DFT results

Within r2SCAN, the AlInY(11-20) surface (No. 194) is found to have a surface energy of 1.02 J/m².
Within r2SCAN+rVV10, ordered Hg0.5Cd0.5Te (No. 122) is found to have a volume of 34.7 Å³ per atom.
Within HSE06, beryllium monosulfide (No. 194) is found to have an electronic permittivity of 8.07, a lowest optical vibration at Γ of -240 cm⁻¹ and a highest vibration at Γ, with the longitudinal shift of 608 cm⁻¹.
Ni3GeO6 (No. 146) was studied in r2SCAN+U, where its bulk modulus equals 214 GPa.
CuAsTeSe (No. 62) (temperature: 600, bands: hse06, carriers: holes, doping: 19) was studied in perturbation theory (r2SCAN), where its electronic permittivity, as AMSET was given it equals 17.4.
infinite-layer CuCaO2 was studied in r2SCAN+U, where its net magnetic moment equals 0.00 μB per atom.
Within r2SCAN, ordered Hf0.25Zr0.75N (No. 221) is found to have a net magnetic moment of 0.00 μB per atom.
Within r2SCAN, Nb4Hf4AgBa4Rb3O24 (No. 215) is found to have a formation energy of -3.11 eV per atom.
Within G₀W₀@r2SCAN, InCd (No. 123) is found to have a lifetime of electrons at 2 eV by G0W0 of 13.7 fs, an inelastic mean free path of electrons at 2 eV by G0W0 of 22.8 nm, an inelastic mean free path of electrons at 5 eV by G0W0 of 4.5 nm, a lifetime of holes at 2 eV by G0W0 of 10.8 fs and an inelastic mean free path of holes at 2 eV by G0W0 of 15.0 nm.
Ta3CuO8 (No. 189) was studied in r2SCANh, where its volume equals 11.1 Å³ per atom.
Within r2SCAN+rVV10, the perovskite-type Rh3YB(111) surface is found to have a work function of 4.59 eV.
Ti2Ba3O7 (No. 42) was studied in r2SCAN, where its static dielectric constant equals 36.4.
ordered GaGeSe0.5S0.5 (No. 156) was studied in r2SCAN+D4, where its shear modulus equals 24 GPa and its Young's modulus equals 60 GPa.
Within r2SCAN+U, harmonic, Y4Ni3ZrO14 (R-3m) is found to have a lowest optical phonon at Γ (negative if imaginary) by r2SCAN+U of 53 cm⁻¹, a highest phonon at Γ without the LO shift by r2SCAN+U of 744 cm⁻¹, a lowest phonon among the waves that double the cell (negative if imaginary) by r2SCAN+U of 58 cm⁻¹, a most imaginary phonon (negative, or 0 if there is none) by r2SCAN+U of 0 cm⁻¹, a top of the phonon spectrum by r2SCAN+U of 772 cm⁻¹ and a mean phonon frequency by r2SCAN+U of 372 cm⁻¹.
Within PBEsol, OsNiTe4 (No. 14) is found to have a shear modulus of 60 GPa and a Young's modulus of 152 GPa.
Measurements on Gd2Si2O7 (P-1) find a volume of 12.29 Å³/atom (diffraction). Within r2SCAN, gadolinium disilicate (No. 227) is found to have a volume of 10.4 Å³ per atom.
Within r2SCAN, C15b Laves phase Ni4MgCa is found to have a largest atomic moment of 0.39 μB, a magnetisation of 0.19 T, a size of the spin polarisation at Fermi level of 46 % and a lead of parallel spins over the best other order of 9 meV per magnetic atom.
the zinc(II) chloride(110) surface (No. 72) was studied in r2SCAN+rVV10, where its surface energy equals 0.10 J/m².
Within r2SCAN, zinc orthosilicate (No. 121) is found to have an electronic permittivity of 3.03, a lowest optical vibration at Γ of 144 cm⁻¹, a highest vibration at Γ, with the longitudinal shift of 1000 cm⁻¹ and a mean frequency of the polar vibrations of 271 cm⁻¹.
Within phonons at Γ and the response to a field (r2SCAN+rVV10), ordered GeTe0.5Se0.5 (No. 160) (temperature: 900, bands: hse06, carriers: electrons, doping: 19) is found to have a static permittivity, as AMSET was given it of 72.6 and a polar phonon's effective energy of 21 meV.
Within r2SCAN, ordered Sc0.125Al0.875N (No. 8) is found to have an electronic permittivity by r2SCAN of 4.52.
Within HSE06, Ge3AsP3 (Pnma) is found to have a net magnetic moment of 0.00 μB per atom.
TiLaAsO6 (No. 182) (temperature: 300) was studied in Boltzmann equation in r2SCAN+U, where its mean lattice thermal conductivity at 300 K by the Boltzmann equation in r2SCAN+U equals 7.82 W/(m K), its lattice thermal conductivity in its worst direction at 300 K by the Boltzmann equation in r2SCAN+U equals 7.45 W/(m K), its ratio of the best direction's lattice thermal conductivity to the worst's at 300 K by the Boltzmann equation in r2SCAN+U equals 1.07, its mean width of the phonons, as a share of their frequency, at 300 K by the Boltzmann equation in r2SCAN+U equals 1.60 % and its share of the lattice thermal conductivity that is tunnelling between modes at 300 K by the Boltzmann equation in r2SCAN+U equals 4.30 %.
Within r2SCAN, the Au5ZrSc4(100) surface (No. 12) is found to have a surface energy of 1.28 J/m².
When Ni3Co (alloy, Fm-3m) is measured, the ordered moment is 1.9 μB (for Co, neutron diffuse scattering) and the saturation moment per atom is 0.9625 μB (magnetic induction). L12 Ni3Co was studied in r2SCAN, where its largest atomic moment equals 2.02 μB, its magnetisation equals 1.16 T, its size of the spin polarisation at Fermi level equals 83 % and its lead of parallel spins over the best other order equals 74 meV per magnetic atom.
Cs8ZnIn10 (P4/nnc) (temperature: 300) was studied in Boltzmann equation in r2SCAN, where its mean lattice thermal conductivity in r2SCAN at 300 K equals 0.24 W/(m K), its lattice thermal conductivity in its worst direction at 300 K by the Boltzmann equation in r2SCAN equals 0.23 W/(m K), its ratio of the best direction's lattice thermal conductivity to the worst's at 300 K by the Boltzmann equation in r2SCAN equals 1.09, its mean width of the phonons, as a share of their frequency, at 300 K by the Boltzmann equation in r2SCAN equals 6.12 % and its share of the lattice thermal conductivity that is tunnelling between modes at 300 K by the Boltzmann equation in r2SCAN equals 30.97 %.
Cu2TlSe2 (No. 139) was studied in r2SCAN, where its net magnetic moment equals 0.00 μB per atom.
Within r2SCAN+rVV10, the BONH2(010) surface (No. 2) is found to have a surface energy of 0.16 J/m².
Within r2SCAN, molybdenum mononitride (No. 187) is found to have a logarithmic mean energy of the phonons that couple in r2SCAN of 26.3 meV, a London penetration depth without defects in r2SCAN of 42 nm, a coherence length without defects in r2SCAN of 58 nm, a spread of the superconducting gap over the Fermi surface in r2SCAN of 52 % and a product of λ and the phonons' mean square energy in r2SCAN of 958 meV².
Within r2SCAN, Ti10O13N3 (No. 8) is found to have a shear modulus of 98 GPa and a Young's modulus of 249 GPa.
the VNb4C5(001) surface (No. 87) was studied in r2SCAN, where its surface energy equals 1.49 J/m².
Within r2SCAN, Zr3Sr4O10 (No. 61) is found to have a formation energy of -3.52 eV per atom.